Formula & Space group & Case & Method & Remark & Result & expt. \\
\hline
Mo3SnS6Se2 & P3m1 & - & r2SCAN+rVV10 & - & lattice parameter along the a axis 3.311 Å; length of lattice vector c 24.98 Å & - \\
SrSi2 & P4332 & - & r2SCAN meta-GGA & - & lattice parameter along the a axis 6.544 Å & a = 6.515 Å (cubic, about 1.5 wt% Ca impurity, X-ray powder diffraction) \\
MgTa3B8 & P6/mmm & - & r2SCAN meta-GGA & - & lattice parameter along the a axis 3.075 Å; length of lattice vector c 13.54 Å & - \\
Ti$_{3}$InS$_{6}$ & R$\bar{3}$ & point defect Al$_\text{In}$, substituted fraction x = 1/4 & r2SCAN meta-GGA & - & lattice parameter along the a axis 5.940 Å; length of lattice vector c 19.26 Å; mean dopant-site bond length (CN = 6) 2.506 Å; change in average atomic volume -15.63 % & - \\
Y$_{5}$Si$_{3}$ & P6$_{3}$/mcm & - & r2SCAN meta-GGA & - & lattice parameter along the a axis 8.456 Å; length of lattice vector c 6.399 Å & a = 8.41, c = 6.344 Å \\
HfNi2Si2 & I4/mmm & Al substituting for Ni, 1 in 10 & r2SCAN meta-GGA & - & lattice parameter along the a axis 3.706 Å; length of lattice vector c 9.814 Å; mean dopant-site bond length (CN = 4) 2.402 Å; change in average atomic volume 1.326 % & - \\
NbPdSi & Pnma & - & r2SCAN meta-GGA & - & lattice parameter along the a axis 6.461 Å; lattice parameter b 3.753 Å; length of lattice vector c 7.454 Å & a = 6.43, b = 3.767, c = 7.444 Å (Guinier powder X-ray diffraction, on the paper's own axes) \\
Cd$_{2}$HgZnS$_{4}$ & I$\bar{4}$ & - & r2SCAN meta-GGA & - & lattice parameter along the a axis 5.766 Å; length of lattice vector c 11.51 Å & - \\
VNi$_{2}$Zn & Cmmm & - & r2SCAN meta-GGA & - & lattice parameter along the a axis 3.625 Å; lattice parameter b 3.645 Å; length of lattice vector c 7.013 Å; crystallographic density D$_{x}$ 8.379 g cm⁻³; average nearest-neighbor distance ⟨d$_{NN}$⟩ 2.518 Å; average distance from V to its 12 nearest neighbors 2.545 Å & - \\
InGaAlAs3 & P3m1 & Sn substituting for As (next to 1 Al and 3 Ga), 1 in 12 & r2SCAN meta-GGA & - & lattice parameter along the a axis 4.129 Å; length of lattice vector c 10.23 Å; mean dopant-site bond length (CN = 4) 2.614 Å; change in average atomic volume 2.191 % & - \\
AuZn4Ga & P4/mmm & - & r2SCAN meta-GGA & - & lattice parameter along the a axis 3.452 Å; length of lattice vector c 7.800 Å; crystallographic density D$_{x}$ 9.440 g cm⁻³; average nearest-neighbor distance ⟨d$_{NN}$⟩ 2.583 Å; shortest nearest-neighbor distance 2.557 Å & - \\
La2Zr3Zn2 & R3m & - & r2SCAN meta-GGA & - & lattice parameter along the a axis 5.148 Å; length of lattice vector c 22.68 Å; crystallographic density D$_{x}$ 6.529 g cm⁻³; average nearest-neighbor distance ⟨d$_{NN}$⟩ 2.947 Å; shortest nearest-neighbor distance 2.686 Å & - \\
Sc$_{3}$AlN$_{2}$ & P6$_{3}$/mmc & point defect S$_\text{N}$, substituted fraction x = 1/16 & r2SCAN meta-GGA & - & lattice parameter along the a axis 3.224 Å; length of lattice vector c 19.74 Å; mean dopant-site bond length (CN = 6) 2.402 Å; change in average atomic volume 1.944 % & - \\
calcite-type FeBO3 & R-3c & - & r2SCAN meta-GGA & - & lattice parameter along the a axis 4.624 Å; length of lattice vector c 14.49 Å & a = 4.626, c = 14.493 Å (rhombohedral calcite structure, single crystal) \\
Zr$_{2}$Se & P6$_{3}$/mmc & point defect Cl$_\text{Se}$, substituted fraction x = 1/8 & r2SCAN meta-GGA & - & lattice parameter along the a axis 3.489 Å; length of lattice vector c 12.40 Å; mean dopant-site bond length (CN = 6) 2.790 Å; change in average atomic volume -0.720 % & - \\
Nb4W3C3N4 & P3m1 & As substituting for N (site 4 of 4), 8.33% As & r2SCAN meta-GGA & - & lattice parameter along the a axis 2.964 Å; length of lattice vector c 20.28 Å; mean dopant-site bond length (CN = 6) 2.406 Å; change in average atomic volume 2.832 % & - \\
HgZn3S3Te & R3m & - & r2SCAN meta-GGA & - & lattice parameter along the a axis 3.981 Å; length of lattice vector c 40.30 Å & - \\
Ag$_{3}$AsO$_{4}$ (silver arsenate) & R3c & point defect P$_\text{O}$ (1-fold site), substituted fraction x = 1/16 & r2SCAN meta-GGA & - & lattice parameter along the a axis 8.671 Å; length of lattice vector c 10.93 Å; avg. dopant–NN distance 2.274 Å; change in average atomic volume 2.510 % & - \\
Ba2CoReO6 & Fm-3m & Tc substituting for Re, 1 in 4 & r2SCAN meta-GGA & not the ground state & lattice parameter along the a axis 8.066 Å; mean dopant-site bond length (CN = 6) 2.043 Å; change in average atomic volume -0.240 % & - \\
L10 AuCu & - & - & r2SCAN meta-GGA & doubtful: the k-mesh, or the interpolation on it, may be too coarse & lattice parameter along the a axis 2.853 Å; length of lattice vector c 3.576 Å & a = 2.8, c = 3.67 Å (diffraction) \\
Nb$_{2}$O$_{5}$ (niobium pentoxide) & P$\bar{1}$ & point defect Al$_\text{Nb}$, substituted fraction x = 1/8 & r2SCAN meta-GGA & - & lattice parameter along the a axis 3.794 Å; lattice parameter b 3.944 Å; length of lattice vector c 6.674 Å; mean dopant-site bond length (CN = 6) 1.896 Å; change in average atomic volume -2.481 % & - \\
HfZr2S3Te3 & P1 & - & rVV10 & - & lattice parameter along the a axis 3.811 Å; lattice parameter b 6.532 Å; length of lattice vector c 10.14 Å & - \\
RbTlCdSe$_{2}$ & C2/m & - & r2SCAN meta-GGA & - & lattice parameter along the a axis 17.78 Å; lattice parameter b 4.437 Å; length of lattice vector c 10.08 Å; conventional-cell β 120.2 degrees & - \\
CoP$_{2}$O$_{7}$ & C2 & - & r2SCAN meta-GGA & - & lattice parameter along the a axis 6.561 Å; lattice parameter b 7.787 Å; length of lattice vector c 4.500 Å & - \\
CoSe (cobalt(II) selenide) & P$\bar{3}$m1 & - & r2SCAN+rVV10 & - & lattice parameter along the a axis 3.684 Å; length of lattice vector c 6.136 Å & - \\
SrCa$_{3}$Cu$_{4}$ & P3m1 & point defect Sc$_\text{Ca}$ (site 3 of 3), substituted fraction x = 1/12 & r2SCAN meta-GGA & - & lattice parameter along the a axis 4.159 Å; length of lattice vector c 14.62 Å; mean dopant-site bond length (CN = 6) 2.783 Å; change in average atomic volume -1.390 % & - \\
Y6CoCu5 & Immm & - & r2SCAN meta-GGA & - & lattice parameter along the a axis 4.866 Å; lattice parameter b 6.879 Å; length of lattice vector c 14.59 Å; crystallographic density D$_{x}$ 6.191 g cm⁻³; average nearest-neighbor distance ⟨d$_{NN}$⟩ 2.946 Å; shortest nearest-neighbor distance 2.924 Å & - \\
perovskite zinc metagermanate & Pnma & point defect Ti$_\text{Ge}$, Ti doping level: 12.5% & HSE06 hybrid DFT & - & lattice parameter along the a axis 5.091 Å; lattice parameter b 7.324 Å; length of lattice vector c 5.002 Å; mean dopant-site bond length (CN = 6) 1.945 Å; change in average atomic volume 0.865 % & - \\
SrPd$_{3}$P & C2/m & - & r2SCAN meta-GGA & - & lattice parameter along the a axis 8.371 Å; lattice parameter b 8.371 Å; length of lattice vector c 5.299 Å & - \\
IrSn & P$\bar{3}$m1 & point defect Sb$_\text{Ir}$, substituted fraction x = 1/18 & r2SCAN meta-GGA & - & lattice parameter along the a axis 4.054 Å; length of lattice vector c 5.571 Å; mean dopant-site bond length (CN = 8) 2.880 Å; change in average atomic volume 2.124 % & - \\
MoIr2 & Pnma & - & r2SCAN meta-GGA & - & lattice parameter along the a axis 4.781 Å; lattice parameter b 4.377 Å; length of lattice vector c 8.332 Å; crystallographic density D$_{x}$ 18.30 g cm⁻³; average nearest-neighbor distance ⟨d$_{NN}$⟩ 2.695 Å; shortest nearest-neighbor distance 2.694 Å & - \\
TiMo$_{2}$AlC$_{2}$ MAX phase & - & point defect Re$_\text{Mo}$, substituted fraction x = 1/16 & r2SCAN meta-GGA & - & lattice parameter along the a axis 2.986 Å; length of lattice vector c 18.72 Å; mean dopant-site bond length (CN = 3) 2.089 Å; change in average atomic volume -0.239 % & - \\